DFT results

AuGa (Pnma) | the RPA on the volume (on r²SCAN's orbitals) | volume by the RPA 17.45 Å³ per atom; vs observed: volume = 17.14 Å³/atom (diffraction)